Benchmark for K2CuFe(CN)6 (P-1)

Volume. In the lab it is 15.84 Å³/atom (diffraction). Calculations give 15.62 Å³/atom with r²SCAN.